Simulation summary

Compound & Space group & System & Functional & Remark & Result & experiment \\
\hline
rocksalt magnesium sulphide & Fm-3m, #225 & 10 GPa & GW (G0W0@PBE) & - & calculated VBM–CBM gap 4.49 eV & - \\
bcc thallium metal & - & - & LDA & - & elastic tensor component C44 14.31 GPa; isotropic Poisson ratio (VRH) 0.413; longitudinal acoustic velocity (polycrystalline average) 2.090 km/s; polycrystalline transverse sound velocity 0.805 km/s; Debye temperature from elastic constants 90.44 K & C44 = 12 GPa (at 523 K, by inelastic neutron scattering); Tl (P63/mmc): longitudinal speed of sound = 1630 m/s (293 K), transverse speed of sound = 480 m/s, Debye temperature = 90 K; Tl (hcp, P63/mmc): Poisson's ratio = 0.454 \\
rocksalt strontium sulphide & Fm-3m, #225 & - & PBEsol on HSE06 bands + SOC & - & μ_n (directional avg., T = 300 K) 55.70 cm2/V·s & - \\
aluminum antimonide (AlSb) & F-43m, #216 & - & PBEsol & - & Tr(κ_L)/3 at 300 K 39.24 W m-1 K-1; directionally averaged lattice thermal conductivity at 300 K without isotope scattering 40.12 W m-1 K-1 & thermal conductivity = 60 W/(m K) (298 K, undoped) \\
NaNbSe2 & P6_3/mmc, #194 & - & LDA & - & atomic volume 19.4 Å^3/atom & volume = 20.10 Å³/atom (diffraction) \\
AgPb & P4/mmm, #123 & - & PET-OMAD-S (machine-learned potential) & doubtful: the cell and its end members may not have kept one structure & mixing enthalpy (reference states: Pb and Ag, both in space group Fm-3m) 118.2 meV per atom & - \\
rutile iridium dioxide & - & - & PBE & - & atomic volume 11.0 Å^3/atom & volume = 10.68 Å³/atom (diffraction) \\
Sr2ZnN2 & I4/mmm & +2.25% biaxial strain in the (001) plane & TASK & - & calculated direct band gap 1.992 eV & - \\
RhCuAl2 & P3m1, #156 & - & PBEsol & - & bulk resistivity × MFP, basal plane 8.380 10⁻¹⁶ Ω m²; ρλ product along [001] 9.142 10⁻¹⁶ Ω m²; isotropic Poisson ratio (VRH) 0.334; longitudinal acoustic velocity (polycrystalline average) 5.574 km/s; polycrystalline transverse sound velocity 2.783 km/s; Debye temperature from elastic constants 386.6 K & - \\
Al2CGe & P6_3/mmc, #194 & - & PBEsol & - & elastic tensor component C44 39.23 GPa; isotropic Poisson ratio (VRH) 0.252; longitudinal acoustic velocity (polycrystalline average) 7.151 km/s; polycrystalline transverse sound velocity 4.116 km/s; Debye temperature from elastic constants 577.2 K & - \\
CsCl-type MgAg & - & 10 GPa & r²SCAN & - & electron-phonon interaction constant lambda 0.177; electron MFP at 300 K 33.47 nm & - \\
Li3AgBr4 & Pm-3m, #221 & - & PBEsol & - & Debye temperature from elastic constants 226.0 K & - \\